First-principles data

Formula & Symmetry & expt. & Functional & Remark & Calculated energy gap [eV] \\
\hline
BT4 & No. 59 & band gap = 3.7 eV & HSE & - & 4.43 \\
β-gallia & No. 12 & band gap = 4.85 eV (beta, monoclinic) & HSE & - & 4.17 \\
MgCd₂Se₃ & No. 44 & - & HSE & - & 2.17 \\
ZnAlAsS & No. 160 & - & r²SCAN & - & 1.81 \\
AlGeSe & No. 166 & - & G0W0 with spin-orbit coupling & - & 1.58 \\
corundum-type vanadium trioxide & - & V2O3 (C2/c): band gap = 0.6 eV (at an unstated temperature) & HSE & - & 1.71 \\
Mn2In2O7 & Fd-3m & - & HSE & - & 2.67 \\
monoclinic ScOF & P21/c & - & HSE & - & 6.40 \\
praseodymium oxysulphide & No. 164 & - & HSE & 4f levels left out & 3.93 \\
C₄H₇AsO₂S₂ & No. 43 & - & HSE & - & 4.36 \\
platinum(IV) selenide & No. 164 & PtSe2 (1T, P-3m1): band gap = 0.62 eV (film, bilayer, scanning tunneling spectroscopy) & r²SCAN & - & 0.55 \\
Ba2GeO4 & Pnma & - & r2SCAN0 & - & 7.23 \\
Mg2HgTe3 & Cmc21 & - & HSE & - & 2.13 \\
Rb₂AgScCl₆ & No. 225 & - & HSE & - & 4.88 \\
TlPt2Se3 & P-3m1 & - & r2SCAN+rVV10 & - & 0.28 \\
CsSb₂F₇ & No. 15 & - & r2SCAN+rVV10 & - & 4.81 \\
Zn₃Zr₂O₇ & No. 36 & - & an optimally tuned hybrid with spin-orbit coupling & - & 5.06 \\
cristobalite-type boron orthophosphate & - & - & HSE & - & 9.61 \\
Cu₂CdSiSe₄ & No. 121 & - & r2SCANh & - & 1.44 \\
Ba₂Pb₃O₈ & No. 12 & - & HSE & - & 2.45 \\
NbO(AsO₄) & No. 129 & - & r²SCAN & - & 3.97 \\
Na₂AuAs & No. 63 & - & HSE & - & 0.79 \\
P₄O₇S & No. 2 & - & HSE & - & 5.16 \\
Ba(N3)Cl & P21/m & - & G0W0 with spin-orbit coupling & - & 7.06 \\
AlSi₃C₃N & No. 6 & - & HSE & - & 3.56 \\
BaGa2Te2Se2 & Cccm & - & HSE & - & 1.88 \\
Ti₃GeO₈ & No. 215 & - & r²SCAN & - & 2.58 \\
LaCuO2 & P3m1 & - & DD-r2SCANH with spin-orbit coupling & - & 3.04 \\
LaAs2 & P21/c & - & r²SCAN & - & 0.32 \\
AlGeP & No. 156 & - & G0W0 with spin-orbit coupling & - & 1.41 \\
Ca₉Pb₃O₂ & No. 164 & - & HSE & - & 0.63 \\
AgInGeSe₄ & No. 82 & AgInGeSe4 (tetragonal): band gap = 1.58 eV & DD-RSH-CAM with spin-orbit coupling & - & 2.11 \\